DFT results

DFT (r2SCAN) gives cubic strontium aluminum niobate(100) in Fm-3m (remark: from the mean of two faces 2.1 eV apart; about 1.5 eV more on a face of like energy) an E_vac − E_CBM (semilocal DFT) of 1.65 eV and a semilocal IP of 5.24 eV.

DFT (r2SCAN) gives tetragonal LaNiGeN in P4/nmm (remark: the magnetic order is undecided) a net magnetization of 0.00 μ_B/atom.

DFT (r2SCAN) gives monoclinic PrGd7Ga8O24 in Cm a ΔEf of -2.93 eV per atom.

DFT (r2SCAN) gives half-Heusler lithium zinc phosphide a cell volume per atom of 15.5 Å^3/atom. When it is measured, the volume is 16.08 Å³/atom (diffraction).

a hydrogen-like model (on r2SCAN's band mass) gives an interstitial H atom (H_i) in pinchite (Hg5O4Cl2) (remark: a hydrogen-like estimate) a deepest defect level from the nearest band edge (DD-RSH-CAM) of 0.01 eV and an interstitial H donor level below the CBM (DD-RSH-CAM) of 0.01 eV.

DFT (r2SCAN) gives the (130) surface of NiB in Cmcm (no spin) a specific surface energy of 1.98 J m⁻².

DFT (r2SCAN) gives tetragonal Sr2GaO3Br in P4/nmm a crystal density of 5.19 g/cm^3, a signed distance to the hull of all other phases (positive above) of 3 meV/atom and a cohesive energy (E_coh) of 4.96 eV per atom.

hybrid DFT (HSE06) gives monoclinic BaBi2O4 in C2/m a net magnetization of 0.00 μ_B/atom.

r2SCAN, against HSE06's band edges predicts that interstitial Li in In2Si2O7 in C2/m has a donor ionization energy ΔED from the conduction band edge of 0.22 eV and a deepest defect transition level, from the nearer of the VBM and CBM of 0.22 eV.

DFT (r2SCAN) predicts that hexagonal Ti3C2P in P6_3/mmc has an incompressibility of 215 GPa.

the study of doping limits (r2SCAN, against HSE06's band edges) predicts that Li3HoP2 in P-3m1 has a CBM energy minus n-type Fermi-level pinning energy of -0.46 eV and a p-type pinning energy relative to the VBM of -0.82 eV.

DFT (r2SCAN) predicts that hexagonal Fe6Sn2Si in P-62m has a ΔEf of 0.13 eV per atom.

DFT (r2SCAN) gives monoclinic Ag2ZnIn2S5 in Cm a cell volume per atom of 23.5 Å^3/atom.

DFT (r2SCAN) gives cubic Ba2CoMoO6 in Fm-3m a ΔEf of -2.51 eV per atom.

the study of a defect (r2SCAN, against HSE06's band edges) predicts that Mg replacing Y (Mg_Y) in scheelite-type yttrium orthovanadate has a mid-gap defect formation energy in the most favourable chemical-potential limit of 1.24 eV.

DFT (r2SCAN) predicts that tetragonal LaYBi in I4/mmm has a crystal density of 7.33 g/cm^3, a signed distance to the hull of all other phases (positive above) of 21 meV/atom, a cohesive energy (E_coh) of 4.30 eV per atom and a density of states at the Fermi level of 0.63 per eV per atom.

DFT (r2SCAN) predicts that orthorhombic Mn3Al2B2(010) in Cmmm has a specific surface energy of 1.80 J m⁻².

DFT (r2SCAN) predicts that orthorhombic silver(I) selenide in Pnma has a crystal density of 8.00 g/cm^3, a signed distance to the hull of all other phases (positive above) of 9 meV/atom and a cohesive energy (E_coh) of 2.88 eV per atom. Experimentally, Ag2Se (P212121) has a density of 8 g/cm³ and a cohesive energy of 2.91 eV per atom (heats of formation).

DFT (r2SCAN) gives Ruddlesden-Popper Ba2ZrO4(001) a specific surface energy of 0.60 J m⁻².

DFT (r2SCAN) gives trigonal Fe7Co2(01-11) in P-3m1 a specific surface energy of 2.78 J m⁻².

DFT (r2SCAN) predicts that hexagonal Ti2CP in P6_3/mmc has a modulus of rigidity (G) of 124 GPa and a tensile modulus of 307 GPa.

r2SCAN+rVV10 predicts that the (110) surface of orthorhombic ZnGeN2 in Pna21 has a specific surface energy of 2.04 J m⁻².

DFT (r2SCAN) predicts that tetragonal Fe11Co5 in P4/mmm has a crystal density of 8.25 g/cm^3, a signed distance to the hull of all other phases (positive above) of 4 meV/atom, a cohesive energy (E_coh) of 4.84 eV per atom and a density of states at the Fermi level of 0.39 per eV per atom.

DFT (r2SCAN) gives tetragonal Mn3Co4Al(100) in I4/mmm a specific surface energy of 2.38 J m⁻².